Simulation summary

compound & symmetry & theory & result & experiment \\
\hline
AgCoS2 & P63/mmc & DFT (r2SCAN) & largest phonon frequency in the Brillouin zone 415 cm⁻¹; phonon band centre 247 cm⁻¹; equivalent Debye temperature for the first phonon frequency moment 473 K; largest phonon band gap 0 cm⁻¹; ZPVE 45.9 meV atom⁻¹; specific heat at constant volume at 298 K 0.376 J/(g K) & - \\
AlGaMgTe4 & I-4 & r2SCAN+rVV10 & largest phonon frequency in the Brillouin zone 332 cm⁻¹; highest Γ-point LO phonon wavenumber 332 cm⁻¹; phonon band centre 153 cm⁻¹; equivalent Debye temperature for the first phonon frequency moment 294 K; largest phonon band gap 52 cm⁻¹; ZPVE 28.5 meV atom⁻¹ & - \\
GeO4Sr2 & I4/mmm & DFT (r2SCAN) & largest phonon frequency in the Brillouin zone 756 cm⁻¹; highest Γ-point LO phonon wavenumber 682 cm⁻¹; phonon band centre 315 cm⁻¹; equivalent Debye temperature for the first phonon frequency moment 604 K; largest phonon band gap 0 cm⁻¹; ZPVE 58.5 meV atom⁻¹ & - \\
CdZn4Se4S & Imm2 & DFT (r2SCAN) & largest phonon frequency in the Brillouin zone 326 cm⁻¹; highest Γ-point LO phonon wavenumber 326 cm⁻¹; phonon band centre 158 cm⁻¹; equivalent Debye temperature for the first phonon frequency moment 304 K; largest phonon band gap 16 cm⁻¹; ZPVE 29.4 meV atom⁻¹ & - \\
F6RhY & R-3 & DFT (r2SCAN) & largest phonon frequency in the Brillouin zone 631 cm⁻¹; highest Γ-point LO phonon wavenumber 631 cm⁻¹; phonon band centre 284 cm⁻¹; equivalent Debye temperature for the first phonon frequency moment 544 K; largest phonon band gap 147 cm⁻¹; ZPVE 52.8 meV atom⁻¹ & - \\
LiNbO3-type FeScO3 & R3c & r2SCAN+U & largest phonon frequency in the Brillouin zone 675 cm⁻¹; highest Γ-point LO phonon wavenumber 659 cm⁻¹; phonon band centre 362 cm⁻¹; equivalent Debye temperature for the first phonon frequency moment 695 K; largest phonon band gap 0 cm⁻¹; ZPVE 67.4 meV atom⁻¹ & - \\
PdB2O4 & I-42d & DFT (r2SCAN) & largest phonon frequency in the Brillouin zone 1187 cm⁻¹; highest Γ-point LO phonon wavenumber 1181 cm⁻¹; phonon band centre 624 cm⁻¹; equivalent Debye temperature for the first phonon frequency moment 1198 K; largest phonon band gap 0 cm⁻¹; ZPVE 116.1 meV atom⁻¹ & - \\
farringtonite Mg3O8P2 & - & DFT (r2SCAN) & largest phonon frequency in the Brillouin zone 1191 cm⁻¹; highest Γ-point LO phonon wavenumber 1191 cm⁻¹; phonon band centre 502 cm⁻¹; equivalent Debye temperature for the first phonon frequency moment 964 K; largest phonon band gap 299 cm⁻¹; ZPVE 93.4 meV atom⁻¹ & - \\
F2KNO & Pnma & DFT (r2SCAN) & largest phonon frequency in the Brillouin zone 2066 cm⁻¹; highest Γ-point LO phonon wavenumber 2066 cm⁻¹; phonon band centre 327 cm⁻¹; equivalent Debye temperature for the first phonon frequency moment 628 K; largest phonon band gap 1500 cm⁻¹; ZPVE 60.9 meV atom⁻¹ & - \\
Ag5Ba2LaS6 & C2/m & DFT (r2SCAN) & largest phonon frequency in the Brillouin zone 326 cm⁻¹; highest Γ-point LO phonon wavenumber 326 cm⁻¹; phonon band centre 137 cm⁻¹; equivalent Debye temperature for the first phonon frequency moment 263 K; largest phonon band gap 15 cm⁻¹; ZPVE 25.5 meV atom⁻¹ & - \\
Ag2HgI4 & I-4 & r2SCAN+rVV10 & largest phonon frequency in the Brillouin zone 134 cm⁻¹; highest Γ-point LO phonon wavenumber 134 cm⁻¹; phonon band centre 75 cm⁻¹; equivalent Debye temperature for the first phonon frequency moment 144 K; largest phonon band gap 29 cm⁻¹; ZPVE 13.9 meV atom⁻¹ & Debye temperature = 82 K (from elastic constants, longitudinal and transverse sound velocities) \\
Cl6RbTa & C2/c & r2SCAN+rVV10 & largest phonon frequency in the Brillouin zone 381 cm⁻¹; phonon band centre 161 cm⁻¹; equivalent Debye temperature for the first phonon frequency moment 309 K; largest phonon band gap 100 cm⁻¹; ZPVE 30.0 meV atom⁻¹; specific heat at constant volume at 298 K 0.389 J/(g K) & - \\
AlBaH5 & Pna21 & DFT (r2SCAN) & largest phonon frequency in the Brillouin zone 1750 cm⁻¹; highest Γ-point LO phonon wavenumber 1750 cm⁻¹; phonon band centre 771 cm⁻¹; equivalent Debye temperature for the first phonon frequency moment 1479 K; largest phonon band gap 243 cm⁻¹; ZPVE 143.4 meV atom⁻¹ & - \\
CsLi2BS3 & Pnma & DFT (r2SCAN) & largest phonon frequency in the Brillouin zone 900 cm⁻¹; highest Γ-point LO phonon wavenumber 900 cm⁻¹; phonon band centre 289 cm⁻¹; equivalent Debye temperature for the first phonon frequency moment 554 K; largest phonon band gap 309 cm⁻¹; ZPVE 53.7 meV atom⁻¹ & - \\
CsCl-type AlIr & - & DFT (r2SCAN) & largest phonon frequency in the Brillouin zone 448 cm⁻¹; phonon band centre 232 cm⁻¹; equivalent Debye temperature for the first phonon frequency moment 445 K; largest phonon band gap 97 cm⁻¹; ZPVE 43.1 meV atom⁻¹; specific heat at constant volume at 298 K 0.202 J/(g K) & - \\
H5Na3Ni & Cmcm & DFT (r2SCAN) & largest phonon frequency in the Brillouin zone 1905 cm⁻¹; phonon band centre 597 cm⁻¹; equivalent Debye temperature for the first phonon frequency moment 1145 K; largest phonon band gap 451 cm⁻¹; ZPVE 111.0 meV atom⁻¹; specific heat at constant volume at 298 K 1.07 J/(g K) & - \\
BCuS2 & P21 & DFT (r2SCAN) & largest phonon frequency in the Brillouin zone 902 cm⁻¹; highest Γ-point LO phonon wavenumber 902 cm⁻¹; phonon band centre 327 cm⁻¹; equivalent Debye temperature for the first phonon frequency moment 628 K; largest phonon band gap 247 cm⁻¹; ZPVE 60.8 meV atom⁻¹ & - \\
MnNiO6Sc2 & P21/c & r2SCAN+U & largest phonon frequency in the Brillouin zone 724 cm⁻¹; highest Γ-point LO phonon wavenumber 724 cm⁻¹; phonon band centre 382 cm⁻¹; equivalent Debye temperature for the first phonon frequency moment 733 K; largest phonon band gap 0 cm⁻¹; ZPVE 71.0 meV atom⁻¹ & - \\
GaLaOS2 & Pbcm & DFT (r2SCAN) & largest phonon frequency in the Brillouin zone 703 cm⁻¹; highest Γ-point LO phonon wavenumber 703 cm⁻¹; phonon band centre 247 cm⁻¹; equivalent Debye temperature for the first phonon frequency moment 474 K; largest phonon band gap 76 cm⁻¹; ZPVE 46.0 meV atom⁻¹ & - \\
P5Sb & Cm & r2SCAN+rVV10 & largest phonon frequency in the Brillouin zone 460 cm⁻¹; phonon band centre 250 cm⁻¹; equivalent Debye temperature for the first phonon frequency moment 479 K; largest phonon band gap 16 cm⁻¹; ZPVE 46.5 meV atom⁻¹; specific heat at constant volume at 298 K 0.468 J/(g K) & - \\
GaO & Imm2 & DFT (r2SCAN) & largest phonon frequency in the Brillouin zone 732 cm⁻¹; highest Γ-point LO phonon wavenumber 722 cm⁻¹; phonon band centre 341 cm⁻¹; equivalent Debye temperature for the first phonon frequency moment 654 K; largest phonon band gap 122 cm⁻¹; ZPVE 63.4 meV atom⁻¹ & - \\
BaH6IrNa & F-43m & DFT (r2SCAN) & largest phonon frequency in the Brillouin zone 2038 cm⁻¹; phonon band centre 774 cm⁻¹; equivalent Debye temperature for the first phonon frequency moment 1486 K; largest phonon band gap 689 cm⁻¹; ZPVE 144.0 meV atom⁻¹; specific heat at constant volume at 298 K 0.317 J/(g K) & - \\
BaGeTeO6 & P-6c2 & DFT (r2SCAN) & largest phonon frequency in the Brillouin zone 734 cm⁻¹; phonon band centre 386 cm⁻¹; equivalent Debye temperature for the first phonon frequency moment 741 K; largest phonon band gap 51 cm⁻¹; ZPVE 71.9 meV atom⁻¹; specific heat at constant volume at 298 K 0.379 J/(g K) & - \\
double perovskite La2NiO6Pt & - & r2SCAN+U & largest phonon frequency in the Brillouin zone 650 cm⁻¹; phonon band centre 310 cm⁻¹; equivalent Debye temperature for the first phonon frequency moment 594 K; largest phonon band gap 46 cm⁻¹; ZPVE 57.6 meV atom⁻¹; specific heat at constant volume at 298 K 0.322 J/(g K) & - \\